[GGA-PBEsol] hexagonal Ti₄AlC₂As (P6̄m2): density of states within about 0.4 eV of the Fermi level = 0.484 states/eV per atom
[optB88-vdW] Ti6CN5 (C2/m), (010) surface, 13.6 Å film: work function = 2.98 eV
[GGA-PBE] orthorhombic SrAuAs (Cmcm), silicon atom occupying an arsenic lattice site, under +3% of biaxial strain in the (10-10) plane (on the ordered crystal's own axes), 1 in 8 (remark: doubtful): net spin moment of the cell = 0.093 μB, largest spin moment on one atom = 0.007 μB
[r²SCAN] monoclinic InGaSb₂ (Cm), neutral indium vacancy (10-fold site), 32-atom cell: density of states within about 0.4 eV of the Fermi level = 0.384 states/eV per atom
[GGA-PBEsol] orthorhombic HfZrSiGe (Pmn2₁): volume = 17.5 Å³/atom
[revPBE] rhombohedral Sc₃InAlN₅ (R3m), mercury atom occupying an aluminum lattice site, 1 in 4 (remark: doubtful): net spin moment of the cell = 0.977 μB
[LDA] R8 Ge (R3̄): density of states within about 0.2 eV of the Fermi level = 0.140 states/eV per atom
[HSE06@PBE] CdZnS2, (11-20) film, about 8 Å thick (on the ordered crystal's own axes), with Se for the outermost S: ionization potential = 6.73 eV
[PET-OMAD-S+D3(BJ) (machine-learned potential)] tetragonal SrCa (P4/mmm), (110) surface, 11.5 Å film: surface energy = 0.51 J/m2
[GGA-PBEsol] Ta2AsP (P-6m2), neutral Ta vacancy, 36-atom cell: density of states within about 0.4 eV of the Fermi level = 0.374 states/eV per atom
[MACE-MPA-0+D3(BJ) (machine-learned potential)] wolframite-type ScTaO4 (P2/c), (010) surface, 11.4 Å film: surface energy = 1.09 J/m2
[GGA-PBE] trigonal ZnSiN₂ (P3m1) (remark: doubtful: it includes the strain energy of another functional's geometry): formation energy = -0.44 eV/atom
[GGA-PBEsol] Y2PtPdBi2 (R3m): lattice constant a = 4.692 Å, lattice constant c = 22.95 Å, density = 10.22 g/cm³, mean distance to the nearest neighbour = 2.862 Å, shortest distance between two atoms = 2.853 Å
[revPBE] cubic Au (Fm3̄m), (001) surface, 22.4 Å film: work function = 4.92 eV [measured: work function 5.47 eV (fcc, single crystal, (001) face)]
[HSE06@PBE] rhombohedral In₂S₃ (R3̄c) (remark: doubtful): theoretical widest gap near the Fermi level = 1.197 eV, theoretical gap between filled and empty levels = 1.197 eV [measured: In2S3 (I41/amd): band gap 2.12 eV (powder, optical characterisation)]
[PBE+D3(BJ)] rhombohedral RbLuOS (R3m): electron effective mass = 0.37 m_e
[GGA-PBEsol] O3-NaRhO2 (R-3m), Mg substituting for Na, under -3% of biaxial strain in the (0001) plane, 25% Mg: lattice constant c = 15.43 Å, mean distance from the doped site to its 6 nearest neighbours = 2.138 Å, change in volume per atom = -2.263 %
[PET-OMat-S (machine-learned potential)] HfZrO4 (P-421m), neutral Hf vacancy, 24-atom cell, from the pure elements: formation energy = 17.01 eV
[WC] BiSb₃O₄Br₄, lead atom occupying an antimony lattice site (site 2 of 2) in a sheet, 1 in 6 (remark: doubtful): work function = 6.61 eV
[GGA-PBEsol] tetragonal ThGe₂ (I4₁/amd): theoretical band gap = 0.00 eV
[PET-OMat-S+D3(BJ) (machine-learned potential)] triclinic Bi₂V₂O₇Cl (P1), far pair: interaction energy of the pair (negative for attraction) = -0.530 eV
[r²SCAN] alpha-NaFeO₂, (112̄0) surface, 4.6 Å film (remark: not the ground state): magnetic moment = 1.08 μB/atom
[PBEsol+D3(BJ)] 15R-ZnS (R3m), (112̄0) surface, 7.6 Å film (remark: doubtful: it includes the strain energy of another functional's geometry): surface energy = 0.76 J/m2
[GGA-PBE] Nb₂Mn, film, in (0001) orientation,, about 11 Å thick ({111} on the underlying cubic axes), with Ti for the outermost Nb: work function = 3.16 eV